Calculations on Mg₈Pt₂Sn in C2/m with r²SCAN yield a net magnetic moment of 0.00 μB/atom.

Calculations on CdZnMnTe3 in Imm2 with r²SCAN yield a net magnetic moment of 0.00 μB/atom.

With r²SCAN, we obtain for LiCa₂Ge₂ in C2/m a net magnetic moment of 0.00 μB/atom.

With r²SCAN, we obtain for CuMg3O4 in I4/mmm (remark: the magnetic order is undecided) a net magnetic moment of 0.12 μB/atom.

Calculations on Cu₃PSe₄ in I4̄2m with r²SCAN yield a net magnetic moment of 0.00 μB/atom.

With r²SCAN, we obtain for Ti₃Zn₂ in I4/mmm (remark: the magnetic order is undecided) a net magnetic moment of 0.15 μB/atom.

Calculations on inverse spinel Mg₂SnO₄ in Imma with r²SCAN yield a net magnetic moment of 0.00 μB/atom.

With GGA-PBEsol, we obtain for Hf₃Fe₂Si₃ in Cmcm a net magnetic moment of 0.00 μB/atom.

Calculations on NaLiS in P4/nmm with r²SCAN yield a net magnetic moment of 0.00 μB/atom.

Calculations on Mn₂VGa in P4/mmm with r²SCAN yield a net magnetic moment of 1.00 μB/atom. Experiment gives Mn2VGa (Fm-3m) a saturation moment per atom of 0.47 μB (polycrystal, 5 K, magnetometry).

Calculations on Ce3CoGe3 in Imm2 with r²SCAN yield a net magnetic moment of 0.39 μB/atom.

With LAK, we obtain for Cs₂Zn₃SiP₄ in C222 a net magnetic moment of 0.00 μB/atom.

With r²SCAN, we obtain for L21 Ni₂NbSn a net magnetic moment of 0.00 μB/atom.

With r2SCAN+U, we obtain for V₂Si₄O₁₁ in P1̄ (remark: the magnetic order is undecided) a net magnetic moment of 0.00 μB/atom.

Calculations on Gd₆NiTe₂ in P6̄2m with GGA-PBEsol yield a net magnetic moment of 5.00 μB/atom.

With r²SCAN, we obtain for CaMg₄Pd₂ in P4₂/mnm a net magnetic moment of 0.00 μB/atom.

Calculations on ordered FeGa₀.₂₅Al₀.₇₅ in P2/m with revTPSS yield a net magnetic moment of 0.00 μB/atom.

With r2SCAN+U, we obtain for MgV₄O₁₀ in Amm2 a net magnetic moment of 0.00 μB/atom.

With r²SCAN, we obtain for TaCo₃ in R3̄m a net magnetic moment of 0.47 μB/atom.

Calculations on Y2PtZn in P21/m with r²SCAN yield a net magnetic moment of 0.00 μB/atom.

Calculations on 4H-SrMnO₃ with PBE0 yield a net magnetic moment of 0.00 μB/atom.

With r2SCAN+rVV10, we obtain for Tl₂Ge₂Se₅ in C2/c a net magnetic moment of 0.00 μB/atom.

Calculations on RaMg₂Sb₂ in P3̄m1 with r2SCAN+rVV10 yield a net magnetic moment of 0.00 μB/atom.

With r²SCAN, we obtain for Sr₂GdRuO₆ in P2₁/c a net magnetic moment of 0.00 μB/atom.